Calculated properties

Compound	Symmetry	Functional	Result	measured
Fe6ZnAl	Amm2, no. 38	DFT (r2SCAN)	on-site magnetic moment m_Zn -0.08 μB; on-site magnetic moment m_Al -0.14 μB	-
Li2PbOsCl8	P-1, no. 2	hybrid DFT (HSE06)	computed lowest direct bandgap 1.47 eV	-
Y2Ni9Ga	Cmmm, no. 65	DFT (r2SCAN)	net magnetization 0.2 μB per atom	-
SrZrPd2Sb2	P-3m1, no. 164	DFT (r2SCAN)	λ_dip (reflectance) 430 nm; R at the reflectance dip 40 %	-
Sb2O5	Pbam, no. 55	DFT (r2SCAN)	volume per atom 12 A^3/atom	Sb2O5 (C2/c): volume = 11.37 Å³/atom (diffraction)
CsBiHgCl6	P312, no. 149	r2SCAN+rVV10 shifted to the HSE06 gap	refractive index for 589 nm light polarised normal to the c axis 1.87; n (E ∥ c, λ = 589 nm) 1.85	-
CmPoCl	Pnma, no. 62	r2SCAN+rVV10	shortest Cm–Cl bond length 2.94 Å; shortest Cm–Po bond length 3.30 Å	-
Sc3Rh2Al9	Immm, no. 71	DFT (r2SCAN)	ρλ along the worst axis 32.7 ×10⁻¹⁶ Ω m²	-
ZnSnSi2O6	C2/c, no. 15	DFT (r2SCAN)	per-atom electron population of the occupied Si(3p) states 0.9; occupied Si 3p band centre relative to the VBM -5.99 eV; per-atom electron population of the occupied O(2p) states 5.2; occupied O 2p band centre relative to the VBM -4.23 eV	-
V3SeI7	P1, no. 1	r2SCAN+U+rVV10	magnetic polarization J 0.20 T	-
PtCu2Au	Pmmm, no. 47	DFT (r2SCAN)	elastic tensor component C44 83.9 GPa; elastic tensor component C55 53.4 GPa; elastic tensor component C66 87.2 GPa	-
Tl2MnBr4	P21/m, no. 11	r2SCAN+U+rVV10	net magnetization 0.0 μB per atom	-
CoNiAs	P4/nmm, no. 129	DFT (r2SCAN)	real part of the dielectric function at 633 nm -2.2; imaginary part of the dielectric function at 633 nm 22	-
Ti2MoSn	P4/mmm	DFT (r2SCAN)	ρλ along the worst axis 20.1 ×10⁻¹⁶ Ω m²	-
Ba4RhAsBr2	P2/m	r2SCAN+SOC	spin-orbit-induced spin splitting in the valence band 0.00 meV; spin-splitting coefficient α_VB 0.00 eV Å; conduction-band spin splitting Δ_c 0.00 meV; conduction-band spin-splitting coefficient α 0.00 eV Å	-
Ba3NbO6	P1, no. 1	DFT (r2SCAN)	average Bader volume per Ba atom 24.3 Å^3; average Bader volume per Nb atom 9.1 Å^3; average Bader volume per O atom 15.5 Å^3	-
MgCd2S3	Cmc21	DFT (r2SCAN)	compression modulus 60 GPa	-
vaterite-type YBO3	C2/c, no. 15	DFT (r2SCAN)	average Bader volume per Y atom 12.1 Å^3; average Bader volume per B atom 1.2 Å^3; average Bader volume per O atom 13.7 Å^3	-
SrPtP2	P2/m, no. 10	DFT (r2SCAN)	ε_2 at 0.5 eV excluding the intraband (Drude) term 4.6; ε_2 at 0.75 eV excluding the intraband (Drude) term 3.6; ε_2 at 1 eV excluding the intraband (Drude) term 3.1; ε_2 at 1.25 eV excluding the intraband (Drude) term 4.4; ε_2 at 1.5 eV excluding the intraband (Drude) term 9.9; ε_2 at 2 eV excluding the intraband (Drude) term 18	-
YPd2	P6/mmm, no. 191	DFT (r2SCAN)	principal EFG component V_zz at the Y site -0.93 ×10²¹ V/m²; (V_xx − V_yy)/V_zz at the Y site 0.00; principal EFG component V_zz at the Pd site 4.21 ×10²¹ V/m²; (V_xx − V_yy)/V_zz at the Pd site 0.00; magnitude of C_Q(Pd) 67.2 MHz; highest NQR transition frequency for Pd 20.1 MHz	-
LaYAuGa	F-43m, no. 216	DFT (r2SCAN)	per-atom electron population of the occupied Au(5d) states 9.6; centre of gravity of the occupied Au 5d states with respect to the Fermi energy -4.89 eV; per-atom electron population of the occupied Ga(4s) states 1.3; centre of gravity of the occupied Ga 4s states with respect to the Fermi energy -6.01 eV; per-atom electron population of the occupied Ga(4p) states 2.4; centre of gravity of the occupied Ga 4p states with respect to the Fermi energy -1.51 eV	-
Li5BiSi2O8	C2, no. 5	r2SCAN+SOC	spin-orbit-induced spin splitting in the valence band 5 meV; conduction-band spin splitting Δ_c 150 meV; conduction-band spin-splitting coefficient α 0.67 eV Å	-
BaAg2Bi2O6	C2/m	DFT (r2SCAN)	per-atom electron population of the occupied Bi(6p) states 1.2; centre of gravity of the occupied Bi 6p states with respect to the Fermi energy -4.74 eV; per-atom electron population of the occupied O(2p) states 5.0; centre of gravity of the occupied O 2p states with respect to the Fermi energy -3.26 eV	-
AuInSe2	C2	hybrid DFT (HSE06)	computed E_g 2.2 eV	-
LaPO4	Cmcm, no. 63	DFT (r2SCAN)	energy above the ground-state hull 25 meV atom⁻¹; cohesive energy E_c 6.39 eV atom⁻¹; density 4.62 g/cm3	LaPO4 (monazite, P21/c): density = 5.08 g/cm³ (calculated from cell)
YMo2Ga4	I4/mmm, no. 139	DFT (r2SCAN)	per-atom electron population of the occupied Ga(4p) states 2.1; centre of gravity of the occupied Ga 4p states with respect to the Fermi energy -3.71 eV	-
Sn6Te3Se2S	C2/m, no. 12	hybrid DFT (HSE06)	computed band gap including spin-orbit coupling 0.08 eV	-
Rb4U3O8(AsO4)2	P21/m	DFT (r2SCAN)	elastic tensor component C11 60.3 GPa; elastic tensor component C12 12.0 GPa; elastic tensor component C13 12.5 GPa; elastic tensor component C22 121 GPa; elastic tensor component C23 37.2 GPa; elastic tensor component C33 103 GPa	-
K2MgO2	Ibam, no. 72	DFT (r2SCAN)	principal EFG component V_zz at the K site -3.51 ×10²¹ V/m²; (V_xx − V_yy)/V_zz at the K site 0.78; magnitude of C_Q(K) 5.11 MHz; highest NQR transition frequency for K 2.80 MHz; principal EFG component V_zz at the Mg site -1.96 ×10²¹ V/m²; (V_xx − V_yy)/V_zz at the Mg site 0.39	-
Ca2Ni4ZnP3	P-4m2, no. 115	DFT (r2SCAN)	width of the hyperbolic region 0.00 eV; average interband dielectric loss factor ε″ over the 800–2500 nm band 26	-
VIrP	Pnma	DFT (r2SCAN)	compression modulus 223 GPa	-
Ba2IrAuGe	P4/nmm	DFT (r2SCAN)	avg. Bader charge (Ba) 1.20 e; avg. Bader charge (Ir) -0.83 e; avg. Bader charge (Au) -1.42 e; avg. Bader charge (Ge) -0.14 e	-